Simulation summary

Q: What does r²SCAN+rVV10 give for thallium arsenic selenide (Tl₃AsSe₃) (R3m)?
A: The density is 7.38 g/cm³, the energy above competing phases is 88 meV/atom and the cohesive energy is 2.89 eV/atom.
When it is measured, the density is 7.7 g/cm³.

Task: estimate the DFT (r2SCAN) result for Ta₄Zn₂LaBa₅O₁₈ (P3).
Answer: bulk modulus 158 GPa

Task: estimate the r²SCAN+rVV10 result for La3CNCl2 (R3m).
Answer: volume 23.7 Å³/atom

Task: estimate the DFT (r2SCAN) result for Al₇PtF₂₄ (P-1).
Answer: shear modulus 59 GPa and Young's modulus 144 GPa

Task: estimate the DFT (r2SCAN) result for BaVO₆As (P2₁/c).
Answer: volume 14.5 Å³/atom

Q: What does DD-r²SCANH with spin-orbit coupling give for ordered Mg₀.₂₅Cd₀.₅Zn₀.₂₅Se (I-4)?
A: The calculated band gap is 2.56 eV.

Q: What does hybrid DFT (HSE06) give for ordered Mg₀.₅Cd₀.₅O (R-3m)?
A: The volume is 11.2 Å³/atom.

Q: What does RPBE give for the (111) surface of LiNiSn (F-43m)?
A: The adsorption energy of H by RPBE is -0.37 eV.

Q: What does r²SCAN+rVV10 give for the (210) surface of In₂NiLi (Fm-3m) (spin-restricted)?
A: The work function is 3.55 eV.

Q: What does DFT (r2SCAN) give for Sn₁₅TcGe₃₁Si₁₆S (P1) (remark: the magnetic order is undecided)?
A: The magnetic moment is 0.05 μB/atom.

Task: estimate the SCAN result for tetragonal calcium tungstate.
Answer: volume 12.9 Å³/atom
As measured, it has a volume of 13.03 Å³/atom (diffraction).

Q: What does DFT (r2SCAN) give for Co8Pt16BP3 (P4mm)?
A: The density is 15.52 g/cm³, the energy above competing phases is 72 meV/atom, the cohesive energy is 5.38 eV/atom and the states at Fermi level is 0.45 per eV per atom.